DFT results

Task: estimate the DFT-r2SCAN result for a (1 1 0) slab of ZnSe.
Answer: ionization energy 5.95 eV
Experimentally, the (110) surface of ZnSe (F-43m) has an ionisation energy of 6.82 eV ((110) face, photothreshold).

Task: estimate the DFT-r2SCAN result for InLiGeO4 (Pnma, No. 62).
Answer: shear modulus 57 GPa and Young's modulus 144 GPa

Task: estimate the DFT-r2SCAN result for LuCuS2 (Pnma).
Answer: volume 19.7 Å³/atom
Measurements on LuCuS2 (Pnma) find a volume of 20.06 Å³/atom (diffraction).

Task: estimate the r2SCAN+rVV10 result for Ga2TeS2 (Cc, No. 9).
Answer: density 4.54 g/cm³, energy above competing phases 63 meV/atom and cohesive energy 3.57 eV/atom

Q: What does the study of doping limits (r2SCAN, against HSE06's band edges) give for ordered Mg0.8Zn0.2Se (Cmc21, No. 36)?
A: The p-type doping limit above the valence-band top is 0.14 eV, the n-type doping limit below the conduction-band bottom is -0.02 eV and the higher doping limit is 0.14 eV.

Q: What does r2SCAN+rVV10 give for Cu2Ca2Li (Cmmm, No. 65)?
A: The volume is 23.6 Å³/atom.

Q: What does DFT-r2SCAN give for Nb2TiC2 (R-3m, No. 166)?
A: The shear modulus is 141 GPa and the Young's modulus is 352 GPa.

Q: What does DFT-r2SCAN give for NiTiSm (P4/nmm, No. 129)?
A: The formation energy is -0.30 eV/atom.

Q: What does RPBE give for the (121) surface of Zr2PtSi2 (Immm) (remark: on (121), next to Pt, Si and Zr)?
A: The energy of H2's fragments side by side in RPBE is -0.64 eV.

Q: What does DFT-HSE06 give for low-temperature monoclinic BiBaO3 (P21/c, No. 14)?
A: The computed band gap is 0.96 eV.

Q: What does DFT-r2SCAN give for a (1 1 0) slab of ordered CuGa0.5Al0.5SeS (C2, No. 5)?
A: The surface energy is 0.49 J/m2.

Q: What does the study of a defect (r2SCAN+rVV10, against HSE06's band edges) give for interstitial S in Bi2Te3 (C2/m)?
A: The defect's formation energy in mid-gap, under the growth that favours it is 1.21 eV and the interstitial's formation energy in mid-gap, from its element is 0.53 eV.

Q: What does r2SCAN+rVV10 give for IrSr2O5 (Pnma, No. 62)?
A: The volume is 13.3 Å³/atom.

Task: estimate the DFT-HSE06 result for monoclinic NbAlO4 (C2/m, No. 12).
Answer: computed least direct gap 5.36 eV

Q: What does r2SCAN+rVV10 give for Ag2BeSnS4 (I-4)?
A: The formation energy is -0.55 eV/atom.

Task: estimate the r2SCAN+D4 result for ZnN2H4Te (P21, No. 4).
Answer: density 3.62 g/cm³ and energy above competing phases 135 meV/atom

Q: What does r2SCAN+rVV10 give for In36TcTe18Se17 (P3m1)?
A: The formation energy is -0.47 eV/atom.

Task: estimate the DFT-r2SCAN result for Nb3Ho2Si4 (P21/c, No. 14).
Answer: volume 17.8 Å³/atom

Task: estimate the DFT-r2SCAN result for a neutral copper vacancy defect in CuRbSe4 (P212121, No. 19).
Answer: change of the net moment by a vacancy 0.95 μB

Q: What does DFT-r2SCAN give for a (10-11) slab of IrTc (P-6m2, No. 187)?
A: The surface energy is 3.18 J/m2.

Q: What does r2SCAN+rVV10 give for Ba2ZnAs2 (Ibam)?
A: The density is 5.39 g/cm³, the energy above competing phases is -57 meV/atom and the cohesive energy is 3.62 eV/atom.

Task: estimate the r2SCAN+rVV10 result for a (0 0 1) slab of ScLaSe3 (Pnma, No. 62).
Answer: surface energy 0.63 J/m2

Q: What does DFT-r2SCAN give for the (103) surface of ScTi2N2 (Immm)?
A: The work function is 3.05 eV.

Q: What does DFT-r2SCAN give for a (1 0 1) slab of SrSeO4 (I41/a, No. 88)?
A: The surface energy is 0.63 J/m2.